Q: What does DFT (LDA) give for cubic Ti₄PdPt₃Ge₄ in P4̄3m?
A: The m_e* is 0.53 m_0.

Q: What does DFT-PBE give for InGaAl4N6 in Cm (-1% biaxial strain in the (010) plane)?
A: The m_e* is 0.25 m_0.

Task: estimate the GFN1-xTB (tight binding) result for tetragonal PbSi₉ in I4̄ (sheared by +1.8% between the [110] and [001] axes) (remark: doubtful: the gap is so narrow that the bands may be inverted).
Answer: m_e* 0.66 m_0

Q: What does PBE+D3 give for orthorhombic AlB₃N₄ in Imm2?
A: The m_e* is 0.94 m_0.

Task: estimate the DFT-r2SCAN result for monoclinic Sc₂GeHfO₇ in Cm.
Answer: m_e* 1.75 m_0

Q: What does DFT-PBE give for Li4Nb3Mn3Te2O16 in Cm (+1.2% uniaxial strain along [010]) (remark: not the ground state)?
A: The m_e* is 2.12 m_0.

Task: estimate the DFT-PBEsol result for monoclinic Ga₂AlPAs₂ in Cm ((001)-plane biaxial strain: +1%).
Answer: m_e* 0.08 m_0

Experiment gives Ga2O3 (alpha (corundum, rhombohedral), R-3c) an electron mass of 0.316 m_e (film, along c, infrared ellipsometry).
Q: What does DFT-PBEsol give for alpha-gallium oxide (+1.2% axial strain in the [112̄0] direction)?
A: The m_e* is 0.22 m_0.